VCo3 [P63/mmc, hexagonal] by r2SCAN+D3 -> atomic volume 11 Å³/atom; vs expt.: VCo3 (P6/mmm): volume 11.21 Å³/atom (diffraction)
rock-salt NbC by PET-OMat (a learned potential that was trained on PBE), at its own relaxed structure and not DFT's -> atomic volume 11 Å³/atom; vs expt.: volume 11.16 Å³/atom (diffraction)
olivine LiNiPO4 by r2SCAN0 -> atomic volume 10 Å³/atom; vs expt.: volume 9.81 Å³/atom (diffraction)
HgTe [F-43m, cubic] by DFT-LDA -> atomic volume 33 Å³/atom; vs expt.: volume 34.01 Å³/atom (diffraction)
Rb2CuVS4 [Fddd, orthorhombic] by vdW-DF2 -> atomic volume 28 Å³/atom; vs expt.: volume 26.55 Å³/atom (293 K, diffraction)
ZrNiSn half-Heusler by r2SCAN+D3 -> atomic volume 19 Å³/atom; vs expt.: volume 19.04 Å³/atom (diffraction)
rhombohedral S [R-3, rhombohedral] by PBE0 (remark: it relaxed far from the starting structure) -> atomic volume 33 Å³/atom; vs expt.: volume 24.10 Å³/atom (diffraction)
Li2ZnSnSe4 [Pc] by revPBE+D3 -> atomic volume 24 Å³/atom; vs expt.: volume 24.45 Å³/atom (296 K, diffraction)
defect chalcopyrite HgIn2Te4 [I-4] by hybrid DFT (HSE06) -> atomic volume 36 Å³/atom; vs expt.: volume 33.81 Å³/atom (diffraction)
Zn3In2S6 [P3m1, trigonal] by DFT (PBE) -> atomic volume 22 Å³/atom; vs expt.: volume 22.29 Å³/atom (diffraction)
tetragonal BaC2 by AM05 -> atomic volume 23 Å³/atom
chalcopyrite AgFeSe2 [I-42d, tetragonal] by DFT (r2SCAN) -> atomic volume 24 Å³/atom
SmBiW2O9 [Pnma, orthorhombic] by vdW-DF2 -> atomic volume 15 Å³/atom; vs expt.: volume 14.09 Å³/atom (293 K, diffraction)
FeV2O4 [Fd-3m] by PBE0 -> atomic volume 11 Å³/atom; vs expt.: volume 10.79 Å³/atom (diffraction)
Zr2Ga [I4/mcm] by hybrid DFT (HSE06) -> atomic volume 20 Å³/atom; vs expt.: volume 20.39 Å³/atom (diffraction)
Re2P [Pnma, orthorhombic] by vdW-DF2 -> atomic volume 15 Å³/atom; vs expt.: volume 13.62 Å³/atom (diffraction)
Ce3Pd3Bi4 [I-43d, cubic] by MS2 -> atomic volume 24 Å³/atom
NaCl-type RbI by revTPSS -> atomic volume 52 Å³/atom; vs expt.: volume 49.47 Å³/atom (diffraction)
Nb4AlC3 MAX phase by OFR2 -> atomic volume 13 Å³/atom
BaNd2ZnO5 [I4/mcm, tetragonal] by HSEsol -> atomic volume 14 Å³/atom; vs expt.: volume 14.72 Å³/atom (diffraction)
Ca4Al6WO16 [I-43m] by optB88-vdW -> atomic volume 15 Å³/atom; vs expt.: volume 14.85 Å³/atom (diffraction)
CrB-type NiB by RPBE -> atomic volume 8 Å³/atom; vs expt.: volume 8.02 Å³/atom (diffraction)
rock-salt AgF [Fm-3m, cubic] by LAK -> atomic volume 16 Å³/atom; vs expt.: volume 14.89 Å³/atom (diffraction)
Ta3N5 [Cmcm] by rVV10 -> atomic volume 13 Å³/atom; vs expt.: volume 12.82 Å³/atom (diffraction)